Calculated properties

inverse Heusler Fe$_{2}$RuSi; DFT-r2SCAN; states at the Fermi level: 0.47 per eV per atom
AlAu$_{6}$Ga$_{2}$ (C2/m, #12); DFT-r2SCAN; nearest neighbours (Au–Ga): 2.61 Å; nearest neighbours (Au–Al): 2.70 Å
Al$_{2}$BaSe$_{4}$ (P4/nbm, #125); r2SCAN+rVV10; formation energy: -1.52 eV per atom
pyrite-type PdS2 (Pa-3); DFT-r2SCAN; formation energy: -0.27 eV per atom [experiment: PdS2 (Pbca): formation enthalpy -81 kJ/mol (298 K, thermochemical tables)]